Simulation summary

DFT-PBE predicts that tetragonal BaTiO3 (space group P4mm) (+1.2% uniaxial strain along [001]) has an atomic volume of 13.6 Å³ per atom. When unstrained BaTiO3 (P4mm) is measured, the volume is 12.81 Å³/atom (298 K, diffraction). HSE06@PBE gives GeBiSb3S7 (space group P3m1) a calculated VBM–CBM gap of 0.80 eV. DFT (r2SCAN) gives RuAu4 (space group R-3m) (+1.5% (0001) biaxial strain, out-of-plane dimension fixed) a density of states N(E) averaged over approximately E_F ± 0.2 eV of 0.511 states/eV per atom, a spin polarization near the Fermi level of -24.00 % and a max. atomic spin moment m_s of 1.521 Bohr magnetons. DFT-PBEsol predicts that CuPt7 (space group Fm-3m) (uniaxially strained by -1% along [110]) has a density of states N(E) averaged over approximately E_F ± 0.2 eV of 1.193 states/eV per atom, an E(ε) − E(0) of 1.207 meV per atom and a uniaxial stress (+ tensile, − compressive) of -2.785 GPa.